[HSE] (100) Ag₂La₄O surface (space group I4/mmm, no. 139), slab thickness = 12.4 Å: work function = 2.52 eV
[r2SCAN+rVV10] Rb2NaAsF6 (space group Fm-3m), Cd substituting for Na, 1 in 4: substitution energy = 4.28 eV
[r²SCAN] dipalladium silicide (Pd₂Si) (space group P31m, no. 157), Co_Si (site 2 of 2), site fraction 1/9: substitution energy = 2.18 eV
[HSE] (100) PbTe₂ surface (space group I4/mcm, no. 140), slab thickness = 10.3 Å (remark: doubtful): ionization potential = 4.93 eV
[r²SCAN] hexagonal close-packed ruthenium metal: lattice constant a = 2.707 Å, lattice constant c = 4.272 Å [measured: a = 2.704, c = 4.278 Å (powder, X-ray diffraction)]
[MEAM (force field)] Ni₄Pd (space group C2/m, no. 12): volume = 11.8 Å³ per atom
[PBEsol+DMFT] (010) σ-nickel diphosphate surface, slab thickness = 9.8 Å (remark: not the ground state): largest lasting moment of a d shell in the paramagnet = 1.913 μB, largest instantaneous moment of a d shell = 1.936 μB
[r²SCAN] (100) Ir₃Zn₇ surface (space group C2/m, no. 12), slab thickness = 20.0 Å: surface energy = 1.83 J/m²
[r²SCAN] NPdV₃ (space group R3̄m, no. 166), S_N, site fraction 1/7: density of states within about 0.4 eV of the Fermi level = 0.942 states/eV per atom
[HISS] Cu2GeO3 (space group Cc), (010) surface, 10.6 Å film: theoretical band gap = 2.38 eV
[r2SCAN+D3(BJ)] Ti3S5Te (space group P3m1), neutral Ti vacancy (site 3 of 3), 36-atom cell: density of states within about 0.4 eV of the Fermi level = 0.267 states/eV per atom
[optB86b-vdW] WTi2IrO8 (space group Cmm2): density of states within about 0.4 eV of the Fermi level = 0.238 states/eV per atom
[r²SCAN] BaCuN (space group P42/mmc): lattice constant a = 3.775 Å, lattice constant c = 8.205 Å
[r²SCAN] Hf4Bi2SbAs (space group P-3m1), Si substituting for As, 1 in 4: lattice constant a = 4.020 Å, lattice constant c = 13.50 Å, mean distance from the doped site to its 6 nearest neighbours = 2.601 Å, change in volume per atom = -0.070 %
[r2SCAN+SOC] ordered W₀.₅Mo₀.₅O₂ (space group C2/m, no. 12), In_Mo, site fraction 1/6: density of states within about 0.4 eV of the Fermi level = 0.332 states/eV per atom
[GGA-PBEsol] GaNiTa (space group P6̄m2, no. 187): density of states within about 0.2 eV of the Fermi level = 0.756 states/eV per atom, mean Fermi velocity = 2.872 10⁵ m/s, shear modulus (Hill average) = 94.34 GPa, Young's modulus (Hill average) = 244.8 GPa, elastic constant C11 = 344.8 GPa, elastic constant C12 = 149.2 GPa
[MEAM (force field)] (010) Co₅Cr surface (space group Cm, no. 8), slab thickness = 6.2 Å: surface energy = 2.01 J/m²
[rVV10] BiSeSn (space group P3m1, no. 156) (remark: doubtful: the gap is so narrow that the bands may be crossed or inverted): theoretical smallest direct gap = 0.290 eV
[HSE] MoTa₃W₂, (100)-cut slab, about 8 Å thick, orientation given in the ordered crystal's axes, with ruthenium in place of the outermost tungsten: theoretical band gap = 0.00 eV
[GGA-PBEsol] CHf₂Ru₆ (space group Fm3̄m, no. 225), neutral V_Hf, 36-atom cell, chemical potentials of the pure elements: defect formation energy = 6.04 eV
[rMS-RPBEl] Hf₂Mg₃ (space group R3̄m, no. 166), Zr_Hf, site fraction 1/14: density of states within about 0.4 eV of the Fermi level = 0.641 states/eV per atom
[r²SCAN] Be3HgS4 (space group P-43m): theoretical band gap = 2.73 eV
[r²SCAN] (010) HgNaSe surface (space group C2/m, no. 12), slab thickness = 13.4 Å: ionization potential = 5.05 eV
[MACE-MPA-0 (machine-learned potential)] CoLaNi (space group P6̄m2, no. 187), neutral Nᵢ, 24-atom cell, chemical potentials of the pure elements: defect formation energy = -1.05 eV
[SCAN] Ag2ClBr (space group I-42d), I substituting for Cl, 1 in 8 (remark: doubtful: it includes the strain energy of another functional's geometry): substitution energy = 0.34 eV
[r2SCAN+rVV10] FeIr₆Mo (space group P4/mmm, no. 123), neutral V_Fe, cell size N_atoms = 32 (remark: not the ground state): density of states within about 0.4 eV of the Fermi level = 0.745 states/eV per atom, spin polarisation near the Fermi level = 14.01 %, net spin moment of the cell = 10.93 μB, largest spin moment on one atom = 3.329 μB
[r²SCAN] AlCo₂Fe (space group Fm3̄m, no. 225), vanadium replacing Co, site fraction 1/16 (remark: doubtful): density of states within about 0.4 eV of the Fermi level = 0.402 states/eV per atom, spin polarisation near the Fermi level = -8.82 %, net spin moment of the cell = 36.4 μB, largest spin moment on one atom = 2.977 μB
[HSE] ordered CdSn₀.₅Ge₀.₅As₂ (space group I4̄2m, no. 121), neutral Cuᵢ, cell size N_atoms = 32: density of states within about 0.4 eV of the Fermi level = 0.113 states/eV per atom
[HISS] rhombohedral trinickel carbide, Cl_C, site fraction 1/8 (remark: doubtful: the average over energy may be far from the value at the Fermi level itself, and can even change the other way): density of states within about 0.4 eV of the Fermi level = 0.310 states/eV per atom
[HSE] SrHfV2O8 (space group C2/m), N substituting for O (site 2 of 3), 1 in 32: theoretical widest gap near the Fermi level = 2.145 eV, theoretical gap between filled and empty levels = 2.145 eV, net spin moment of the cell = 1 μB, largest spin moment on one atom = 0.610 μB
[GGA-PBEsol] Li4Sr4Bi3Sb (space group I4mm) (remark: doubtful): static permittivity = 20.4
[GGA-PBEsol] BeBr₃Cs (space group R3m, no. 160), neutral V_Cs, 35-atom cell, chemical potentials of the pure elements: defect formation energy = 5.02 eV